[r2SCAN meta-GGA] NiPt3Si4 [Pm]: resistivity ρ at 300 K = 21.9 μΩ·cm
[DFT (PBEsol)] Hf4CN3 [R-3m]: resistivity ρ at 300 K = 12.9 μΩ·cm
[r2SCAN meta-GGA] Pd5B2 [C2/c]: resistivity ρ at 300 K = 19.2 μΩ·cm; vs observed: resistivity 26 μΩ cm (293 K)
[r2SCAN meta-GGA] Ba3Ag3Zn [Cmcm]: resistivity ρ at 300 K = 140.8 μΩ·cm
[r2SCAN meta-GGA] Sc4Ir7Ge6 [Im-3m]: resistivity ρ at 300 K = 54.5 μΩ·cm
[r2SCAN meta-GGA] Sr2Ag3In [Cm]: resistivity ρ at 300 K = 44.2 μΩ·cm
[r2SCAN meta-GGA] Sc5Si3 [P63/mcm]: resistivity ρ at 300 K = 95.0 μΩ·cm; vs observed: resistivity 143 μΩ cm (293 K)
[r2SCAN meta-GGA] Th4GeAs3 [Pm-3m]: resistivity ρ at 300 K = 18.5 μΩ·cm
[DFT (PBEsol)] Ti3Al3C [Fd-3m]: resistivity ρ at 300 K = 122.1 μΩ·cm
[r2SCAN meta-GGA] Ti2N2F [I4/mmm]: resistivity ρ at 300 K = 38.7 μΩ·cm
[DFT (PBEsol)] rock-salt NdSe [Fm-3m]: resistivity ρ at 300 K = 24.7 μΩ·cm; vs observed: resistivity 60 μΩ cm (NaCl type)
[DFT (PBEsol)] ErNi4P2 [P42/mnm]: resistivity ρ at 300 K = 40.0 μΩ·cm
[r2SCAN meta-GGA] Tb5AsSe5 [C2/m]: resistivity ρ at 300 K = 28.1 μΩ·cm
[r2SCAN meta-GGA] Zr4SiC3 [P63/mmc]: resistivity ρ at 300 K = 29.5 μΩ·cm
[r2SCAN meta-GGA] NdCoSi3 [I4mm]: resistivity ρ at 300 K = 25.7 μΩ·cm
[r2SCAN meta-GGA] B1 scandium monosulfide: resistivity ρ at 300 K = 31.8 μΩ·cm; vs observed: resistivity 20 μΩ cm (300 K)